Simulation summary

Within PET-OMAD-S (machine-learned potential), SrAlSnH (No. 156) is found to have a bulk modulus K of 42 GPa.

Within DFT-r2SCAN, Pd$_{2}$Ni$_{6}$GeSi$_{7}$ (No. 6) is found to have an atomic volume of 13 A^3/atom.

Within PET-OMat-S (machine-learned potential), Na$_{6}$CTe (No. 166) is found to have an atomic volume of 28 A^3/atom.

Within HSEsol, ordered Ge$_{0.1}$Si$_{0.9}$ (No. 119) is found to have a calculated band gap of 1.0 eV.

Within DFT (LDA), In$_{2}$Ga$_{3}$AlP$_{6}$ (No. 8) (pressure: 6 GPa) (remark: doubtful: the average over energy may be far from the value at the Fermi level itself, and can even change the other way) is found to have a density of states within about 0.4 eV of the Fermi energy of 0.283 states/eV per atom.

Within DFT-r2SCAN, Hf$_{2}$SnO$_{6}$ (No. 164) is found to have a m$_{e}$* of 0.63 mₑ.

Y2MoN2O2 (P-6m2) was studied in RPBE, where its density of states within about 0.2 eV of the Fermi energy equals 0.219 states/eV per atom and its max. atomic spin moment m$_{s}$ equals 0.460 Bohr magnetons.

Within DFT-r2SCAN, wolframite InTaO4 (P2/c) (remark: without LO-TO splitting) is found to have a highest phonon wavenumber at q = 0 (without LO–TO splitting) of 820 cm^-1. As measured, InTaO4 (P2/c) has a highest zone-centre phonon of 829 cm⁻¹ (powder, Raman scattering).

Within PET-OMat-S (machine-learned potential), GeSi$_{2}$N$_{4}$ (No. 6) is found to have an atomic volume of 11 A^3/atom.

Sb2MnFeO6 (R3) (+3% uniaxial strain along [0001]) was studied in SevenNet-l3i5 (machine-learned potential), where its energy relative to the unstrained structure equals 2.748 meV atom⁻¹ and its stress along the uniaxial loading direction (positive for tension) equals 2.191 GPa.

Within EAM (force field), CoAl3 (P4/mmm) (+2.4% uniaxial strain along [100], other dimensions held) is found to have a softest optical mode frequency at q = 0 (negative if unstable) of 119.2 cm^-1.

A freestanding sheet of Zn$_{2}$PBr (uniaxial strain of -1.5% parallel to the shortest primitive vector) was studied in revPBE+SOC (remark: doubtful), where its electron affinity (EA) equals 3.7 eV.

Within DFT (LDA), ordered In$_{0.5}$Ga$_{0.5}$As (No. 38) is found to have a calculated band gap of 0.0 eV. As measured, In0.5Ga0.5As (alloy, F-43m) has a band gap of 0.81 eV.

Within DFT-PBE, zinc blende ZnS is found to have an atomic volume of 21 A^3/atom. Experimentally, ZnS (F-43m) has a volume of 19.78 Å³/atom (diffraction).

Mg$_{2}$GeSiO$_{6}$ (No. 9) was studied in RPBE (remark: doubtful: it includes the strain energy of another functional's geometry), where its formation energy equals -2.3 eV per atom.

Within r2SCAN+D4, demicheleite-(Br) (BiSBr) ((010) in-plane biaxial strain of -1%) is found to have an atomic volume of 27 A^3/atom. Measurements on unstrained BiSBr (Pnma) find a volume of 26.00 Å³/atom (diffraction).

Within SevenNet-l3i5 (machine-learned potential), beta-Ta (P42/mnm) (-2% uniaxial strain along [001]) is found to have an energy relative to the unstrained structure of 2.627 meV atom⁻¹ and a stress along the uniaxial loading direction (positive for tension) of -2.218 GPa.

Cu$_{3}$TaAs$_{2}$I$_{2}$ (No. 35) (pressure: 3 GPa) was studied in DFT-PBE, where its atomic volume equals 24 A^3/atom.

Ge (Ia-3) was studied in revPBE, where its density of states within about 0.2 eV of the Fermi energy equals 0.178 states/eV per atom.

orthorhombic SrMgHfZrO6 (Pmm2) (at a pressure of 8 GPa) was studied in HSE06@PBE, where its calculated band gap equals 4.5 eV.

BaB2ZrO6 (R-3) was studied in DFT-PBEsol, where its formation energy equals -3.0 eV per atom.

Within SevenNet-l3i5 (machine-learned potential), GeTiO$_{3}$ (No. 221) (remark: without LO-TO splitting) is found to have a highest phonon wavenumber at q = 0 (without LO–TO splitting) of 556 cm^-1.

CsCl-type TaRu was studied in RPBE, where its density of states within about 0.2 eV of the Fermi energy equals 1.582 states/eV per atom and its average Fermi velocity equals 3.282 10⁵ m/s.

Within DFT-PBE, Fe$_{2}$CoPt (No. 160) is found to have a cell length a of 2.695 Å, a unit-cell edge length c of 24.70 Å, a ρ$_{calc}$ of 11.72 g cm⁻³ and a mean distance to the closest neighbouring atom of 2.511 Å.

Within DFT-PBE, LaYSc$_{2}$O$_{6}$ (No. 123) is found to have a ρ$_{calc}$ of 5.206 g cm⁻³, a mean distance to the closest neighbouring atom of 2.186 Å, a cell length a of 5.716 Å, a unit-cell edge length c of 4.039 Å and a ⟨d$_{NN}$⟩ (Sc site, 6-fold coordination) of 2.020 Å.

Na$_{2}$Ba$_{6}$BiAsO$_{12}$ (No. 148) was studied in MACE-MPA-0+D3(BJ) (machine-learned potential), where its softest optical mode frequency at q = 0 (negative if unstable) equals 78.51 cm^-1.

Within HSEsol, a sheet of V2S3Se is found to have a max. atomic spin moment m$_{s}$ of 1.155 Bohr magnetons.

Within DFT-PBE, ordered In$_{1.5}$Al$_{0.5}$O$_{3}$ (No. 146) (remark: without LO-TO splitting) is found to have a highest phonon wavenumber at q = 0 (without LO–TO splitting) of 607 cm^-1.

Mg3Hg (Pm-3m) (on the lattice of Mg3In) was studied in PET-OMat-S (machine-learned potential), where its G$_{Hill}$ equals 10.08 GPa, its aggregate Young's modulus Y (VRH) equals 27.08 GPa, its second-order elastic constant C$_{11}$ equals 35.35 GPa, its second-order elastic constant C$_{12}$ equals 25.53 GPa, its second-order elastic constant C$_{44}$ equals 16.25 GPa and its VRH Poisson's ratio equals 0.343.

ordered MoS$_{0.5}$Se$_{1.5}$ (No. 187) was studied in HSE06@PBE, where its calculated band gap equals 0.8 eV.

tetragonal MoGe$_{2}$ (+1% biaxial strain in (001), no Poisson relaxation) was studied in PET-OMat-S (machine-learned potential), where its softest optical mode frequency at q = 0 (negative if unstable) equals 162.7 cm^-1.

Si$_{6}$C$_{5}$Ge (No. 8) (pressure: 12 GPa) was studied in DFT-PBE, where its density of states within about 0.4 eV of the Fermi energy equals 0.089 states/eV per atom.